1. ordered Cd$_{0.25}$Zn$_{0.75}$S$_{0.5}$Se$_{0.5}$ [P3m1], under biaxial strain of -1.2% in the (0001) plane: DFT-PBE (remark: without LO-TO splitting) highest-frequency Γ mode without LO–TO splitting 308 cm^-1
2. YScIn$_{2}$N$_{4}$ [C2]: rSCAN (remark: doubtful: it includes the strain energy of another functional's geometry) total energy minus that of the Pmm2 configuration in which 46% of pairs are unlike 8.477 meV per atom
3. Rb$_{5}$AgSe$_{3}$ [P-62m]: DFT-PBE formation energy from the elements -0.84 eV atom⁻¹
4. wurtzite indium(III) arsenide [P6$_{3}$mc], pressure: 0.5 GPa: SevenNet-l3i5 (machine-learned potential) volume 29.3 A^3/atom; vs lab value: InAs (F-43m) at ambient pressure: volume = 27.79 Å³/atom (diffraction)
5. MgCd3O4 [P3m1]: HSE06@PBE calculated minimum direct energy gap 1.412 eV
6. Sn2S3Se [Cm], at 3 GPa: HSE06@PBE calculated minimum direct energy gap 1.500 eV
7. ordered Mg$_{0.5}$Cd$_{0.5}$SO$_{4}$ [Amm2]: PBE0@PBE calculated minimum direct energy gap 7.058 eV
8. ordered Sr$_{0.5}$Ca$_{0.5}$SnO$_{3}$ [P4/mmm]: DFT-HSE06 calculated minimum direct energy gap 4.272 eV
9. GaAlO$_{3}$ [Cm], under biaxial strain of +0.75% in the (001) plane: PET-OMat-S (machine-learned potential) volume 10.4 A^3/atom
10. GaAlSb2 [P3m1]: DFT-PBEsol volume 28.9 A^3/atom
11. Fe$_{9}$NiPd$_{2}$ [P4/mmm]: MACE-MPA-0 (machine-learned potential) formation energy from the elements 0.05 eV atom⁻¹
12. Li3Te4TaO12 [P1], -2.25% biaxial strain in the (001) plane: HSE06@PBE calculated minimum direct energy gap 4.305 eV